Simulation summary

At the GGA-PBEsol level, MnFeH2 (P4/mmm) shows a heat of formation of -0.09 eV atom⁻¹.
According to r²SCAN, monoclinic YZrIrO$_6$ (Pc, No. 7) has a heat of formation of -2.59 eV atom⁻¹.
According to r2SCAN+U, trigonal VSi$_2$B$_2$O$_8$ (P$\bar{3}$, No. 147) has a heat of formation of -2.78 eV atom⁻¹.
According to r²SCAN, tetragonal Cu$_3$AsS$_4$ (I$\bar{4}$2m, No. 121) has a heat of formation of -0.29 eV atom⁻¹. In experiments on Cu3AsS4 (Pmn21), the formation enthalpy is -172.2 kJ/mol, or -0.2231 eV/atom (powder, 298 K, EMF).
According to r2SCAN+rVV10, tetragonal Ba$_2$Zn$_{11}$Mn$_2$As$_2$Te$_6$Se$_6$ (P$\bar{4}$m2, No. 115) has a heat of formation of -0.81 eV atom⁻¹.
At the r2SCAN+rVV10 level, orthorhombic Ga$_2$SiS$_5$ (Imm2, No. 44) shows a heat of formation of -0.77 eV atom⁻¹.
According to r2SCAN+U, monoclinic molybdenum ferrite (C2/m, No. 12) has a heat of formation of -1.73 eV atom⁻¹.
According to r²SCAN, BaAu2S2 (I41/amd) has a heat of formation of -1.10 eV atom⁻¹.
At the r²SCAN level, trigonal Ba$_6$AuScHf$_2$Ti$_2$O$_{18}$ (P3m1, No. 156) shows a heat of formation of -3.11 eV atom⁻¹.
At the r2SCAN+U+rVV10 level, Fr4MnCl6 (P4/m) shows a heat of formation of -2.06 eV atom⁻¹.
According to r²SCAN, cubic Mg$_2$CoH$_7$ (Fm$\bar{3}$m, No. 225) has a heat of formation of -0.10 eV atom⁻¹.
According to r²SCAN, trigonal Cu$_3$AlO$_6$ (P$\bar{3}$m1, No. 164) has a heat of formation of -1.14 eV atom⁻¹.